DFT results

| compound | space group | system | functional | remark | result | measured |
|---|---|---|---|---|---|---|
| t-HfO$_2$ | - | (001)-plane biaxial strain: -2.4% | PBEsol | - | lattice constant a 3.467 Å; lattice constant c 5.192 Å; density 11.20 g/cm³; mean distance to the nearest neighbour 2.033 Å; shortest distance from O to its first shell of neighbours 2.033 Å; longest distance from O to its first shell of neighbours 2.033 Å | unstrained HfO2 (tetragonal, P42/nmc): density = 10 g/cm³ |
| Na3 S4 Ta1 | #217 | - | r2SCAN | - | formation energy -1.33 eV/atom | - |
| Au1 In1 | #156 | - | revTPSS | - | density of states within about 0.4 eV of the Fermi level 0.342 states/eV per atom | - |
| As1 Ga1 In3 Sb3 | #38 | - | PET-MAD-S 1.6 (machine-learned potential) | - | shear modulus (Hill average) 22.60 GPa; Young's modulus (Hill average) 58.40 GPa; Poisson's ratio (Hill average) 0.292; Vickers hardness (empirical estimate) 3.412 GPa; longitudinal speed of sound in a polycrystal 3.711 km/s; transverse speed of sound in a polycrystal 2.011 km/s | - |
| Ba1 Mn1 O2 S1 | #123 | - | PET-OMat-S (machine-learned potential) | - | bulk modulus 68 GPa | - |
| Ba1 O2 Zn1 | #152 | - | PBE | - | lattice constant a 5.970 Å; lattice constant c 6.826 Å; density 5.550 g/cm³; mean distance to the nearest neighbour 2.135 Å; shortest distance from Zn to its first shell of neighbours 1.950 Å; longest distance from Zn to its first shell of neighbours 2.064 Å | a = 5.886, c = 6.734 Å (diffraction) |
| cubic perovskite CsCaCl$_3$ | - | - | MACE-MPA-0 (machine-learned potential) | - | lowest optical phonon at the zone centre (negative if imaginary) 42.78 cm⁻¹ | - |
| Ni1 Ru3 | #187 | - | PET-OMat-S (machine-learned potential) | without LO-TO splitting | highest zone-center phonon frequency 272 cm-1 | - |
| Co3 Fe4 Ni1 | #123 | sheared by +1.12% between the [100] and [001] axes | PBEsol | - | density of states within about 0.2 eV of the Fermi level 0.951 states/eV per atom; spin polarisation near the Fermi level -68.99 %; largest spin moment on one atom 2.766 μB; energy relative to the unstrained cell 0.604 meV/atom; shear stress 1.565 GPa | - |
| ZrTiSe4 | P21/m | - | MACE-MPA-0+D3(BJ) (machine-learned potential) | - | formation energy -1.16 eV/atom | - |
| ZrNb4TaN6 | P3m1 | - | PBE | doubtful: it includes the strain energy of another functional's geometry | formation energy -1.10 eV/atom | - |
| Mg2SSe | R3m | - | PBE0@PBE | - | calculated band gap 4.37 eV | - |
| Au3 Bi1 In1 | #10 | (001)-plane biaxial strain: -2% | PBEsol | doubtful: the k-mesh, or the interpolation on it, may be too coarse | density of states within about 0.2 eV of the Fermi level 0.332 states/eV per atom | - |
| Cu1 O2 Sn1 | #99 | - | PBE+D3(BJ) | - | volume 15.1 Å³/atom | - |
| diaspore-type ScHO$_2$ | - | - | MACE-MPA-0+D3(BJ) (machine-learned potential) | - | volume 9.8 Å³/atom | - |
| Ba1 O6 Pb1 Sn2 | #25 | - | PBE+D3(BJ) | - | calculated smallest direct gap 1.286 eV | - |
| Co1 Fe1 Rh1 Si1 | #216 | - | MACE-MPA-0 (machine-learned potential) | - | formation energy -0.37 eV/atom | - |
| ScCu2InO4 | P312 | - | PW91 | - | mean electron effective mass 0.62 m_e | - |
| Br1 Cr1 O1 | - | sheet, isotropic in-plane strain of +1.5% | PBE+U | - | electron affinity 5.23 eV | - |
| Ga1 N4 Sc3 | #166 | - | PBEsol | - | calculated smallest direct gap 1.501 eV | - |
| O6 Sn1 Sr2 Ti1 | #123 | cell parameters taken from Ba$_2$SnTiO$_6$ | PBEsol | - | mean distance to the nearest neighbour 2.156 Å; mean distance from the Sr site to its 12 nearest neighbours 2.867 Å | - |
| Hf1 O4 Ti1 | #119 | - | PBE | without LO-TO splitting | highest zone-center phonon frequency 660 cm-1 | - |
| VTe2 | - | sheet | r2SCAN | - | net magnetic moment 0.34 μB/atom | - |
| Fe3 Mn2 Ni4 Pd1 | #99 | uniaxially strained by +1.5% along [110], zero transverse strain | PBE | - | net magnetic moment 1.85 μB/atom | - |
| Au1 Ga2 Zn2 | #37 | (010)-plane biaxial strain: -1.5% | TPSS | doubtful: the k-mesh, or the interpolation on it, may be too coarse | density of states within about 0.2 eV of the Fermi level 0.289 states/eV per atom | - |
| Li2 N2 Zr1 | #164 | - | PBE | - | volume 10.2 Å³/atom | - |
| In | #141 | - | LDA | - | density of states within about 0.2 eV of the Fermi level 0.520 states/eV per atom; mean Fermi velocity 13.30 10⁵ m/s | - |
| Ta3SbO10 | Pm | - | HSE06@PBE | - | calculated band gap 3.58 eV | - |
| YNbO4 | I-4m2 | -1% uniaxial strain along [110] | PBEsol | doubtful | mean electron effective mass 0.46 m_e | - |
| Pt2 Si1 | #225 | - | MACE-MPA-0 (machine-learned potential) | - | bulk modulus 192 GPa | - |
| C2 Sr1 V2 | #99 | non-spin-polarized | PBE | - | density of states within about 0.4 eV of the Fermi level 0.733 states/eV per atom; energy relative to the ferromagnetic start 2.50 meV per V atom | - |
| In2SeS | - | sheet | PW91 | doubtful | electron affinity 4.78 eV | - |